Simulation summary

When CPTiW (R3m) is calculated with PET-MAD-S 1.6 (machine-learned potential) (remark: without LO-TO splitting), the top zone-centre optical mode is 629 cm-1.

Measurements on unstrained ClCu (F-43m) find a highest zone-centre phonon of 173 cm⁻¹ (single crystal, 80 K, Raman). We ran GGA-PBEsol on zinc-blende ClCu (under biaxial strain of +1.5% in the (110) plane, other dimensions fixed) (remark: without LO-TO splitting) and found that its top zone-centre optical mode is 171 cm-1.

We ran GGA-PBE on hcp Re ((11-20) biaxial strain, ε = +1%) (remark: without LO-TO splitting) and found that its top zone-centre optical mode is 113 cm-1.

When SiTi (Fm-3m) (under biaxial strain of -1.5% in the (001) plane, other dimensions fixed) is calculated with PET-MAD-S 1.6 (machine-learned potential) (remark: without LO-TO splitting), the top zone-centre optical mode is 450 cm-1.

We ran r²SCAN on B2 MgTm (remark: without LO-TO splitting) and found that its top zone-centre optical mode is 210 cm-1.

When IrLa2Pd3Sn4 (P4mm) is calculated with PET-MAD-S 1.6 (machine-learned potential) (remark: without LO-TO splitting), the top zone-centre optical mode is 196 cm-1.

When C15 Al2Y (under biaxial strain of +1% in the (001) plane, other dimensions fixed) is calculated with PET-MAD-S 1.6 (machine-learned potential) (remark: without LO-TO splitting), the top zone-centre optical mode is 350 cm-1.

We ran rigid-ion Morse (force field) on O3SnZn (R32) (input symmetry: R32, No. 155) (remark: without LO-TO splitting) and found that its top zone-centre optical mode is 771 cm-1.